Calculated properties

Ag20Bi3RuF32(100) surface (space group I-4) / DFT-r2SCAN / IP 5.79 eV
CuPt-type GaSb0.5As0.5(11-20) surface / r²SCAN+rVV10 / IP 4.84 eV
Ba2SrMgSi2O8(11-20) surface (space group P-3m1) / DFT-r2SCAN / IP 5.78 eV
GeSi2C3(010) surface (space group Cmc21) / r²SCAN+rVV10 / IP 5.59 eV
Na2S·5H2O(100) surface (space group Cmcm) / DFT-r2SCAN / IP 4.33 eV
Li3BiZn2O6(11-1) surface (space group C2/m) / DFT-r2SCAN / IP 6.47 eV
Bi2Sn2S5(100) surface (space group Pnma) / DFT-r2SCAN / IP 5.36 eV
Sr2Pa2O7(211) surface (space group Fd-3m) / DFT-r2SCAN / IP 3.74 eV
Ca2TaN3 (space group Cmc21), (100) surface / DFT-r2SCAN / IP 3.13 eV
GaAl2Sb3(116) surface (space group I-4m2) / DFT-r2SCAN / IP 4.97 eV
LaF3 (lanthanum trifluoride) (space group Pnma), (101)-oriented surface / DFT-r2SCAN / IP 8.88 eV; vs measured: LaF3 (P-3c1): ionisation energy = 11.7 eV (film, ultraviolet photoemission threshold)
CaW6O12 (space group R-3), (10-11) surface / DFT-r2SCAN / IP 5.55 eV
CdNiSi2O6(010) surface (space group C2/c) / r²SCAN+U / IP 6.99 eV
Tl3ScIn2Se6 (space group P-3m1), (0001) surface / r²SCAN+rVV10 / IP 3.93 eV
Ca2ZrO4 (space group Pbam), (111) surface / DFT-r2SCAN / IP 5.04 eV
GeNb2MoS6 (space group P63/mcm), (0001) surface / r²SCAN+rVV10 / IP 4.42 eV
ordered Cd0.5Zn0.5Te(112) surface (space group P-4m2) / DFT-r2SCAN / IP 5.46 eV
BaBe2As2(01-11) surface (space group P-3m1) / r²SCAN+rVV10 / IP 3.34 eV
PtSbI(001) surface (space group P21/m) / r²SCAN+rVV10 / IP 5.04 eV
CuCrO2 (space group R-3m), (01-12) surface / DFT-r2SCAN / IP 4.72 eV
ScBO3 (scandium orthoborate) (space group C2/c), (010)-oriented surface / DFT-r2SCAN / IP 7.07 eV
Mn3(PO4)2 (space group P21/c), (100) surface / r²SCAN+U / IP 6.71 eV
PdS2 (palladium disulfide) (space group Pbca), (001)-oriented surface / r²SCAN+rVV10 / IP 5.24 eV
scheelite strontium tungsten oxide(001) surface (space group I41/a) / r²SCAN+rVV10 / IP 7.50 eV
Tl2WO4 (thallium(I) tungstate) (space group P-3m1), (0001)-oriented surface / r²SCAN+rVV10 / IP 5.65 eV
LiAs3O8(101) surface (space group P21/c) / DFT-r2SCAN / IP 8.68 eV
ZnCN2 (zinc carbodiimide) (space group I-42d), (110)-oriented surface / DFT-r2SCAN / IP 6.31 eV
NiGa2S4 (nickel thiogallate) (space group P-3m1), (0001)-oriented surface / r²SCAN+rVV10 / IP 4.84 eV
LiCuO2(001) surface (space group P-4m2) / r²SCAN+U / IP 6.66 eV
BaB2O4 (barium borate) (space group R-3), (01-15)-oriented surface / DFT-r2SCAN / IP 5.53 eV
Cd15PdTe15(010) surface (space group Pmn21) / DFT-r2SCAN / IP 4.95 eV
InGa2Te3(001) surface (space group C2/m) / r²SCAN+rVV10 / IP 5.15 eV